| compound | space group | case | method | volume [Å³ per atom] | experiment |
|---|---|---|---|---|---|
| Ba₂Sr₂Se₃Te | Pmmm | (001)-plane biaxial strain: +1% | r²SCAN | 36 | - |
| BeCuGaS3 | Cc | - | GGA-PBEsol | 17 | - |
| MnCoGe | P6₃/mmc | - | GGA-PBEsol | 12 | - |
| ZrTeSe4 | C2/m | -1.5% biaxial strain in the (100) plane | PET-OMat-S+D3(BJ) (machine-learned potential) | 25 | - |
| Ni₃Ag₂Cu₂ | C2/m | - | GGA-PBEsol | 12 | - |
| HfTi2Cr2N5 | R3m | - | r²SCAN | 10 | - |
| Sr₂UCoO₆ | Fm-3m | - | PBEsol+U | 14 | - |
| FeCo₄Ni₈ | C2/m | P = 6 GPa | GGA-PBEsol | 10 | - |
| PtTeSe4 | C2/m | - | r2SCAN+rVV10 | 25 | - |
| HoNi4Zn4Al4 | I4/mmm | - | GGA-PBE | 14 | - |
| potassium niobate | Pm-3m | uniaxial strain ∥ [001]: +1% | HSE | 13 | unstrained KNbO3 (P4mm): volume = 12.98 Å³/atom (diffraction) |
| C9H4ClN3S2 | P21/c | - | r2SCAN+D3(BJ) | 13 | - |
| C18H12N6NiS4 | P-1 | at 2 GPa | r2SCAN+D3(BJ) | 11 | C18H12N6NiS4 (P-1) at ambient pressure: volume = 12.39 Å³/atom (15 K, diffraction) |
| SrMgPd2Hg | I-4m2 | - | DFT-LDA | 21 | - |
| La6InGe2 | P-62m | - | GGA-PBEsol | 29 | - |
| Pb₂Sn₂HgS₅ | Cm | (001)-plane biaxial strain: +0.5% | GGA-PBEsol | 25 | - |
| FeCoB₂ | Imma | - | GGA-PBEsol | 8 | - |
| Li₂Nb₂SeS₅ | Cm | - | GGA-PBEsol | 17 | - |
| Zn₄TeSSe₂ | Cm | uniaxial strain ∥ [010]: -1.2% | PET-OMat-S (machine-learned potential) | 24 | - |
| Hf₂InN | R-3m | uniaxial strain ∥ [11-20]: -1% | GGA-PBEsol | 16 | - |
| SnGeIn₄Se₈ | R3m | - | GGA-PBEsol | 27 | - |
| MoRu2 | C2/m | - | PET-OMat-S (machine-learned potential) | 14 | - |
| Pb₅SnZnSe₇ | R3m | P = 6 GPa | SOGGA11 | 24 | - |
| CdOsF₆ | R-3 | - | GGA-PBEsol | 14 | - |
| Sn₄S₃Te | Cmmm | P = 4 GPa | r²SCAN | 25 | - |
| Rb₅CuBiP | R3m | - | GGA-PBEsol | 36 | - |
| NbLi₇ | Fm-3m | - | GGA-PBEsol | 18 | - |
| V₂Zr₂S₅Se₃ | Pm | - | rev-vdW-DF2 | 21 | - |
| SbInO₃ | Pnma | - | r²SCAN | 13 | - |
| MnFeRhGe | F-43m | - | mBEEF | 13 | - |
| Co₂NiGa | P4/mmm | - | r²SCAN | 11 | - |
| W₃AgO₈ | C2/m | - | MACE-MPA-0 (machine-learned potential) | 27 | - |